Calculated properties

Crystal & Symmetry & Case & Method & Remark & Computed min. direct gap [eV] & experiment \\
\hline
Sn6MgZnO8 & - & sheet, +4% biaxial strain in its plane & HSE06 hybrid DFT & - & 3.472 & - \\
Bi$_{3}$InS$_{3}$Se$_{3}$ & No. 160 & -2% biaxial strain in the (001) plane & PBE0 & - & 1.735 & - \\
rutile SnO$_{2}$ & - & at 8 GPa & HSE06@PBE & - & 2.991 & SnO2 (P42/mnm): band gap 3.6 eV (n-type) \\
NaBS$_{2}$ & No. 160 & - & DFT (PBEsol) & - & 0.604 & - \\
InAlGa2O6 & Cm & +3.6% uniaxial strain along [100] & r2SCAN0 & - & 5.008 & - \\
GeSi$_{7}$ & No. 38 & - & HSE06@PBE & - & 1.205 & - \\
zinc-blende SiC & - & +1.5% biaxial strain in the (001) plane & r2SCAN meta-GGA & - & 5.018 & unstrained SiC (3C, F-43m): smallest direct gap 6.0 eV (298 K) \\
InAl$_{2}$PAs$_{2}$ & No. 44 & - & HSE06@PBE & - & 2.066 & - \\
Ge3Si3N8 & P-6 & - & PBE0@PBE & - & 5.253 & - \\
PbTiO$_{3}$ & No. 160 & on the lattice of BaTiO3 & WC & - & 2.436 & - \\
Na5FBr4 & I4/mmm & - & DFT (PBEsol) & - & 3.386 & - \\
SrSnS$_{3}$ & No. 62 & +1.5% uniaxial strain along [100] & HSEsol & doubtful: the step to a band edge, which was taken from another method's bands, may not hold here & 1.881 & - \\
Tl$_{2}$ClI & No. 166 & on the lattice of K2ClI & RPBE & - & 2.657 & - \\
Sc$_{2}$InAlN$_{4}$ & No. 47 & at 5 GPa & DFT (PBEsol) & - & 0.749 & - \\
La$_{2}$ScAlO$_{6}$ & No. 123 & - & HSEsol & - & 4.264 & - \\
HfWO$_{5}$ & No. 31 & -1% biaxial strain in the (010) plane & PBE0@PBE & - & 3.065 & - \\
wurtzite CdS & P63mc & +1% biaxial strain in the (0001) plane & DFT-LDA & - & 1.221 & unstrained CdS (P63mc): band gap 2.45 eV (298 K) \\
InGa$_{3}$AlPAs$_{4}$ & No. 8 & - & HSE06@PBE & - & 1.273 & - \\
MgSnF4 & Pmn21 & on the lattice of MgGeF4 & DFT-LDA & - & 3.611 & - \\
GeSi$_{3}$O$_{8}$ & No. 12 & - & DFT (PBEsol) & - & 3.849 & - \\
1T-HfSe2 & P-3m1 & +3% biaxial strain in the (0001) plane & r2SCAN+rVV10 & - & 1.556 & unstrained HfSe2 (1T, P-3m1): smallest direct gap 2.02 eV (reflectivity) \\
HfSSe & - & sheet & DFT (PBEsol) & - & 1.534 & - \\
Ga$_{5}$Al$_{3}$Se$_{8}$ & No. 156 & - & HSE06@PBE & - & 1.997 & - \\
HgGaAlO4 & R3m & +4.5% shear strain between [11-20] and [0001] & DFT-LDA & doubtful: the cells may differ in a second way, such as a distortion that only some of them made, so their differences needn't come from the stated change & 0.846 & - \\